Calculated properties

crystal & space group & case & expt. & functional & result \\
\hline
Gd$_{8}$MnAl$_{7}$O$_{24}$ & P$\bar{1}$ & - & - & r2SCAN meta-GGA & shear modulus 95 GPa; Young's modulus 246 GPa \\
Eu$_{4}$Bi$_{2}$O & I4/mmm & - & - & r2SCAN meta-GGA & volume 29.6 Å³/atom \\
Ag7Cr8Hf8SnS32 & Fmm2 & (001) surface & - & r2SCAN meta-GGA & surface energy 0.58 J/m2 \\
Ni$_{2}$MnTe$_{3}$ & Pmmn & - & - & r²SCAN+rVV10 & density 6.98 g/cm³; energy above competing phases 94 meV/atom; cohesive energy 3.67 eV/atom; states at Fermi level 0.61 per eV per atom \\
Pb$_{27}$TiSn$_{8}$Te$_{36}$ & Pmm2 & - & - & r²SCAN+rVV10 & largest atomic moment 1.66 μB; magnetisation 0.01 T; lead of parallel spins over the best other order 5 meV per magnetic atom \\
Nd$_{2}$PdTe$_{3}$ & Pnma & - & - & r²SCAN+rVV10 & formation energy -1.48 eV/atom \\
monoclinic hafnium oxide & P2$_{1}$/c & - & formation enthalpy = -1113 kJ/mol, or -3.8457 eV/atom (monoclinic, 298 K) & HSE06 hybrid DFT & formation energy -3.64 eV/atom \\
W$_{2}$B$_{3}$ & Imm2 & - & - & r2SCAN meta-GGA & bulk modulus 342 GPa \\
SrPd$_{2}$Tl$_{2}$(0 1 1) surface & Pnma & - & - & r2SCAN meta-GGA & surface energy 0.69 J/m2 \\
Li3AlSiO5 & Pna21 & - & volume = 9.91 Å³/atom (296 K, diffraction) & r2SCAN meta-GGA & volume 9.9 Å³/atom \\
MoSb3C8N8H20F24 & P1 & - & - & HSE06 hybrid DFT & computed least direct gap 2.31 eV \\
ThPt2Zn4 & I4/mmm & (101) surface & - & r2SCAN meta-GGA & surface energy 0.84 J/m2 \\
BaCuSn$_{3}$ & I4mm & - & - & r²SCAN+rVV10 & bulk modulus 56 GPa \\
Ni$_{5}$SbSe$_{2}$ & I4/mmm & spin-unpolarized & - & r²SCAN+rVV10 & formation energy -0.26 eV/atom \\
KAsSe$_{2}$ & Cc & - & - & r²SCAN+rVV10 & energy of the cheapest swap of two unlike atoms 0.51 eV \\
Y6Ga3O2 & I4/mmm & (001) surface & - & r²SCAN+rVV10 & surface energy 0.99 J/m2 \\